Formula & Space group & Functional & Result & measured \\
\hline
tetragonal UOs$_{2}$Si$_{2}$ & No. 139 & PBEsol & volume 16 Å³ per atom & - \\
monoclinic lithium zirconate & - & an optimally tuned hybrid with spin-orbit coupling & computed energy band gap 6.4 eV & smallest direct gap 5.5 eV (powder, UV-vis diffuse reflectance) \\
K2NiF4-type Sr$_{2}$MoO$_{4}$ & - & r²SCAN & elongation of the equilibrium morphology 1; flatness of the minimum-surface-energy crystal shape 1.18; fraction of the Wulff shape covered by the predominant {hkl} family 33 %; Wulff-averaged surface energy 1.074 J/m2; formation energy of a 5 nm nanoparticle -2.621 eV per atom; particle sphericity from the Wulff construction 0.91 & - \\
cubic Cu$_{3}$Ga(111) surface & No. 221 & r²SCAN & work function 4.8 eV & - \\